Formula  Symmetry  System  Method  Remark  Result  experiment
hexagonal graphite (C)  -  ultrathin sheet, 3-layer slab  r²SCAN+rVV10  without LO-TO splitting  highest Γ-point phonon frequency 1601 cm⁻¹  -
trigonal LiNbO3  -  (11-20) surface, 5.1 Å thick layer  WC  -  electron affinity 2.74 eV  LiNbO3 (R3c): electron affinity 1.5 eV
tetragonal LaC2  I4/mmm  (001) surface, 13.1 Å film  r2SCAN  -  surface energy 0.89 J/m2  -
LaBiOSe2  P4/nmm  (101) surface, 7.9 Å thick layer  r2SCAN  -  ionization energy 4.37 eV  -
Cu2ZnSnS4  I-4  -  PBEsol  -  lattice constant a 5.386 Å; unit cell dimension c 10.76 Å  a = 5.434, c = 10.856 Å (kesterite, single crystal, single-crystal XRD)
TlGaSe2  I4/mcm  (100) surface, 7.8 Å thick layer  r2SCAN  -  ionization energy 5.93 eV  -
beta-Ta2N  -  -  MACE-MPA-0 (machine-learned potential)  -  E_f -0.91 eV/atom  formation enthalpy -270.7 kJ/mol (298.15 K, combustion bomb calorimetry)
hcp Pd  P6_3/mmc  (0001) surface, 11.4 Å thick layer  PBE  -  workfunction 5.29 eV  Pd (fcc, Fm-3m): work function 5.12 eV